A15 V3Pt [Pm-3n], +2.4% biaxial strain in the (001) plane, other dimensions held by r²SCAN => DOS near E_F (about ±0.2 eV) 1.418 states/eV per atom, E_strain 26.24 meV per atom, average in-plane stress (tensile positive) 12.04 GPa
zinc aluminum selenide ZnAl2Se4 [I-42m, no. 121] by HSE => theoretical minimum direct energy gap 3.116 eV; vs experimental value: ZnAl2Se4 (I-4): band gap = 3.52 eV (13 K, optical energy gap)
In2Al2P3N [Pmm2, no. 25] by GFN1-xTB (tight binding) => average volume per atom 21.2 Å³ per atom
Ag2CdGeTe4 [I-42m, no. 121] by HSE => theoretical band gap 0.53 eV
potassium cadmium zirconium oxide K2CdZrO4 [I-4, no. 82] by HSE => theoretical minimum direct energy gap 4.670 eV
tungsten phosphide WP2 [C2/m, no. 12], (100) plane strained biaxially by +3%, remaining dimensions unchanged by PET-OMat-S (machine-learned potential) => lowest optical phonon frequency at Γ (imaginary shown as negative) 130.1 cm-1
BaSi2 [P4332] by vdW-DF-C09 => average volume per atom 25.1 Å³ per atom; vs experimental value: BaSi2 (P-3m1): volume = 25.20 Å³/atom (diffraction)
Cd2PbS2Te [P3m1] by rSCAN => electron effective mass 0.30 m_0